First-principles data

compound	space group	case	functional	remark	volume calculated with the PBEsol functional [Å3/atom]	PBEsol formation enthalpy ΔHf at 0 K [eV atom⁻¹]	lab value
Mg₃Ti₄Nb₂N₉	I4₁/a	compare: mixture	PBEsol	-	9.72	-1.487	-
Tb3ScS6	R3	compare: structure	PBEsol	4f levels left out	23.75	-2.037	-
NiZnGe	F4̄3m	compare: mixture	PBEsol	-	14.43	-0.200	-
orthorhombic NiSi	Pnma	compare: elements	PBEsol	-	11.80	-0.590	volume 12.10 Å³/atom (diffraction), formation enthalpy -85.3 kJ/mol (298 K)
Ta₂NiSi₂	Immm	compare: mixture	PBEsol	-	13.83	-0.727	-